Simulation summary

alpha-Al2O3 (R-3c)
functional: GGA-PBEsol
remark: doubtful: it includes the strain energy of another functional's geometry
E_f: -3.15 eV atom⁻¹
expt.: formation enthalpy = -1670 kJ/mol, or -3.462 eV/atom (corundum, 293 K)

rhombohedral CuNiSeTe (No. 160), at 12 GPa
functional: GGA-PBEsol
N(E) within ~0.2 eV of EF: 0.570 states/eV per atom
average vF: 5.927 10⁵ m/s

rhombohedral PbZn₄Se₅ (No. 160)
functional: GGA-PBEsol
hole effective mass mh* harmonically averaged over directions: 0.421 m₀

PbSe (Cmcm)
functional: r²SCAN
remark: doubtful: it includes the strain energy of another functional's geometry
energy relative to the rock-salt phase: 44.98 meV/atom

Mo₂S₃Se, two-dimensional structure
functional: MS2
remark: doubtful
ionization energy: 5.69 eV

tetragonal TbCoGa₅ (No. 123), +3.6% biaxial strain in the (100) plane
functional: GGA-PBE
volume per atom: 18.4 A^3/atom

InGaS3 (C2/m)
functional: WC
remark: doubtful: it includes the strain energy of another functional's geometry
E_f: -0.54 eV atom⁻¹

monoclinic CoPd₃GeSi₃ (No. 6), +2% biaxial strain in the (001) plane
functional: GGA-PBEsol
lattice constant a: 5.609 Å
lattice parameter b: 3.431 Å
c: 5.952 Å
crystal density: 7.756 g/cc
average nearest-neighbor distance: 2.374 Å
d_min(Ge–first shell): 2.389 Å

α-quartz SiO₂ (No. 154)
functional: GGA-PBE
remark: doubtful
hole effective mass mh* harmonically averaged over directions: 3.331 m₀

rhombohedral LaGaO₃
functional: GGA-PBEsol
volume per atom: 11.7 A^3/atom
expt.: volume = 11.91 Å³/atom (diffraction)

orthorhombic GaAlN₂ (No. 26), -1% uniaxial strain along [010]
functional: r²SCAN
electron effective mass: 0.26 m₀

α-Sn
functional: GFN1-xTB (tight binding)
volume per atom: 34.4 A^3/atom
expt.: volume = 34.19 Å³/atom (diffraction)

Ag2CrO4 (Cmcm)
functional: DFT-LDA
electron effective mass: 1.37 m₀

monoclinic PdSe₂O₅ (No. 15)
functional: HSE06@PBE
calculated energy gap: 2.55 eV

LiCu3Mn2F12 (Cmmm)
functional: r²SCAN
largest on-site spin moment: 4.320 μ_B

orthorhombic HfRu₂IrO₈ (No. 47)
functional: MACE-MPA-0 (machine-learned potential)
bulk modulus B: 220 GPa

hexagonal As (No. 194)
functional: r²SCAN+D3(BJ)
volume per atom: 19.9 A^3/atom
expt.: As (R-3m): volume = 21.33 Å³/atom (78 K, diffraction)

Na2KCrF6 (Fm-3m)
functional: GGA-PBEsol
net spin moment: 0.30 Bohr magnetons per atom

Au (Im-3m)
functional: GGA-PBE
remark: doubtful
N(E) within ~0.2 eV of EF: 0.295 states/eV per atom

tetragonal BaLi₂Se₂ (No. 139)
functional: GGA-PBE
calculated lowest direct band-gap energy E_dir: 1.734 eV

orthorhombic PbSi₃C₄ (No. 38), Pm order
functional: GGA-PBEsol
lattice constant a: 3.233 Å
lattice parameter b: 6.505 Å
c: 9.185 Å
crystal density: 5.836 g/cc
average nearest-neighbor distance: 1.927 Å

tetragonal In₂AlPSb₂ (No. 119)
functional: optB88-vdW
minimum optical phonon frequency ω_min at the Γ point (imaginary modes negative): 51.64 cm-1

hexagonal TiSe (No. 194)
functional: GGA-PBEsol
N(E) within ~0.2 eV of EF: 0.587 states/eV per atom
average vF: 2.678 10⁵ m/s

trigonal Ga₅AlSb₆ (No. 156)
functional: SevenNet-l3i5 (machine-learned potential)
E_f: -0.13 eV atom⁻¹

tetragonal LaLuAl₂O₆ (No. 123)
functional: HSE06@PBE
calculated energy gap: 4.89 eV

Fe2PdNiB2 (Cm), +2.25% shear strain between [100] and [010]
functional: GGA-PBEsol
net spin moment: 0.72 Bohr magnetons per atom

SrRuO3 (Imma)
functional: HSE
net spin moment: 0.40 Bohr magnetons per atom
expt.: SrRuO3 (orthorhombic): saturation moment per atom = 0.28 μB (low temperature)

hexagonal InMnO₃ (No. 194)
functional: HSE
remark: not the ground state
largest on-site spin moment: 3.326 μ_B
expt.: InMnO3 (P63cm): ordered moment = 3.25 μB (for Mn, at 1.5 K, by neutron diffraction, on a powder)

NiAs-type MoN (No. 194)
functional: GGA-PBEsol
lattice constant a: 2.826 Å
c: 5.640 Å
crystal density: 9.358 g/cc
average nearest-neighbor distance: 2.157 Å
shortest distance between molybdenum and a neighbouring atom: 2.157 Å
expt.: MoN (phase not stated): density = 9180 kg/m³

tetragonal PNbS₄ (No. 82)
functional: r²SCAN
volume per atom: 25.8 A^3/atom

tetragonal MgGeP₂ (No. 122)
functional: GGA-PBE
hole effective mass mh* harmonically averaged over directions: 0.270 m₀

rhombohedral Sb₂Se₂Te (No. 166), -1% biaxial strain in the (0001) plane
functional: PBE+D3(BJ)
volume per atom: 27.6 A^3/atom
expt.: unstrained Sb2Se2Te (R3m): volume = 28.79 Å³/atom (diffraction)